Within DD-PBE0, ScInO<sub>3</sub> [No. 62] is found to have a calculated bandgap of 4.94 eV.

Ru<sub>2</sub>SiP [No. 123] was studied in vdW-DF2, where its calculated bandgap equals 0.00 eV.

Within DFT-PBEsol, SrFe<sub>2</sub>Sb<sub>2</sub> [No. 164] (at the lattice parameters of SrMn<sub>2</sub>Sb<sub>2</sub>) is found to have an average nearest-neighbor distance of 2.662 Å and an average distance from the Fe site to its 7 nearest neighbors of 2.730 Å.

Ru2Rh4In5Ga [I4mm] was studied in PET-OMat-S (machine-learned potential), where its formation energy equals -0.28 eV per atom.

Within hybrid DFT (HSE06), CuBiW<sub>2</sub>O<sub>8</sub> [No. 1] (+1% biaxial (001) strain at constant perpendicular cell length) is found to have a calculated bandgap of 2.36 eV. Experiment gives unstrained CuBiW2O8 (P1) a band gap of 1.8 eV (powder, UV-visible absorption).

Zn<sub>2</sub>HgAsI<sub>3</sub> [No. 6] (+2.4% isotropic strain within the (010) plane) was studied in PET-OMAD-S (machine-learned potential), where its volume equals 34.7 Å³ per atom.

W<sub>5</sub>MoAl<sub>2</sub> [No. 115] was studied in EAM (force field), where its lowest q = 0 optical phonon frequency ν<sub>opt</sub> (minus sign if imaginary) equals 124.5 cm⁻¹.

Within DFT-PBEsol, HfNbZn<sub>6</sub> [No. 123] is found to have a density of electronic states g(E) within roughly 0.2 eV on either side of the Fermi level of 0.483 states/eV per atom, a G<sub>H</sub> of 62.64 GPa, a Young's modulus (Voigt–Reuss–Hill average) of 161.2 GPa, a single-crystal elastic constant C11 of 175.0 GPa, a single-crystal elastic constant C12 of 106.1 GPa and a single-crystal elastic constant C13 of 98.99 GPa.

Within DFT (r2SCAN), Ag<sub>2</sub>CdGeS<sub>2</sub>Se<sub>2</sub> [No. 5] is found to have a volume of 24.6 Å³ per atom.

Na<sub>3</sub>Eu<sub>2</sub>BiS<sub>6</sub> [No. 12] was studied in HSE12s, where its net spin moment equals 1.00 Bohr magnetons per atom.

Within hybrid DFT (HSE06), NbAgCu4 [F-43m] is found to have a ν<sub>VRH</sub> of 0.301, a v<sub>L</sub> (polycrystal) of 5.093 km/s, a speed of sound (shear waves, polycrystal) of 2.718 km/s and a Debye temperature from elastic wave velocities of 379.0 K.

Within DFT (r2SCAN), Au4Se4IBr3 [P1] (remark: doubtful) is found to have a one-third of the trace of the high-frequency dielectric tensor of 8.662 and a static refractive index n(0) averaged over directions of 2.943.